Ru$_2$Th (I4$_1$/amd, No. 141), point defect Th$_\text{Ru}^{×}$, biaxially strained by +1% in the (001) plane, supercell of 24 atoms, thorium-rich / PBEsol / formation energy 0.30 eV
Hf2Zr2S4Te3Se, sheet / PET-MAD-S 1.6 (machine-learned potential) / formation energy -1.47 eV/atom
HfN$_3$Zr$_2$ (I4/mmm, No. 139) / MACE-MPA-0 (machine-learned potential) / elastic constant C44 104.0 GPa / Poisson's ratio (Hill average) 0.288 / longitudinal speed of sound in a polycrystal 6.807 km/s / transverse speed of sound in a polycrystal 3.714 km/s / elastic Debye temperature 537.9 K
HfN (Immm) / PBE / lattice constant a 3.203 Å / lattice constant b 3.207 Å / lattice constant c 4.537 Å / density 13.71 g/cm³ / mean distance to the nearest neighbour 2.267 Å / mean distance from N to its 6 nearest neighbours 2.267 Å; vs experiment: HfN (Fm-3m): density = 13.7 g/cm³
Li (Fm-3m) / PBEsol / density of states within about 0.4 eV of the Fermi level 0.489 states/eV per atom / Drude plasma energy (mean over directions) 6.643 eV / resistivity times mean free path, ρλ (mean over directions) 9.378 10⁻¹⁶ Ω m²; vs experiment: Li (Im-3m): plasma energy = 6.4 eV (Drude fit to optical data)
LiAlO2 (P41212), (001) surface, 11.0 Å film / RPBE / electron affinity 2.20 eV
PbSe (Cmcm), sheet, 2 layers / PBE / ionization energy 4.33 eV
Si$_2$TaTi (Immm, No. 71) / PBEsol / density of states within about 0.2 eV of the Fermi level 0.480 states/eV per atom
O$_3$PbSn$_2$(0 1 0) slab (P2$_1$/m, No. 11), thickness t = 3.9 Å / PBEsol / surface energy 0.45 J/m2
SSeSn (Imma, No. 74) / r2SCAN (remark: doubtful: it includes the strain energy of another functional's geometry) / energy of mixing from SnS2 and SnSe2 in the Fd-3m structure 4.348 meV/atom
Li$_2$N$_3$NaO$_6$ (Imm2, No. 44) / r2SCAN (remark: doubtful: it includes the strain energy of another functional's geometry) / energy of mixing from NaNO2 and LiNO2 in the Imm2 structure 10.59 meV/atom
MnNa$_2$Sb$_2$Zn (P$\bar{4}$m2, No. 115) / PBE / lattice constant a 4.418 Å / lattice constant c 7.533 Å
BiNa, thin film exposing the (110) face, t$_{film}$ ≈ 14 Å, surface ∥ parent {100}_cubic / PBEsol / density of states within about 0.2 eV of the Fermi level 0.452 states/eV per atom
magnesium arsenide (Pn$\bar{3}$m, No. 224) / PBEsol+D3(BJ) / volume 22.5 Å³/atom; vs experiment: volume = 22.70 Å³/atom (diffraction)
Al$_2$CuIr(1 1 0) slab (Cmme, No. 67), thickness t = 10.8 Å / PBEsol / density of states within about 0.2 eV of the Fermi level 0.316 states/eV per atom
In2AsP (P3m1), Fe substituting for In (next to 1 As and 3 P), 1 in 18 / LDA (remark: doubtful: the moment doesn't fit the electron count, so bands are partly filled on this k-mesh) / net spin moment of the cell 4.796 μB / largest spin moment on one atom 3.540 μB